Formula & Space group & Functional & Remark & Result & experiment \\
\hline
potassium silver vanadium sulfide (K$_{2}$AgVS$_{4}$) & No. 70 & r2SCAN+rVV10 & - & volume 25.3 Å³ per atom & volume = 26.18 Å³/atom (diffraction) \\
scandium manganese silicide (Sc$_{2}$MnSi) & No. 38 & r²SCAN & metallic, and in good metals electrons carry most of the heat & ratio of bulk modulus to shear modulus 1.77; longitudinal wave velocity 5.90 km/s; shear wave velocity 3.35 km/s; average acoustic velocity 3.73 km/s; Debye temperature 417 K; minimal lattice thermal conductivity (k$_{min}$) 0.99 W/m·K & - \\
ordered LaPt$_{2}$As$_{1.5}$P$_{0.5}$ & No. 115 & r²SCAN & - & mean imaginary part of the interband dielectric function from 800 to 2500 nm 29 & - \\
C$_{8}$H$_{12}$N$_{6}$NiO$_{6}$ & No. 14 & r2SCAN+rVV10 & - & average QTAIM atomic volume of Ni 8.8 Å^3; average QTAIM atomic volume of C 7.5 Å^3; average QTAIM atomic volume of O 17.1 Å^3; average QTAIM atomic volume of N 12.1 Å^3; average QTAIM atomic volume of H 4.5 Å^3 & - \\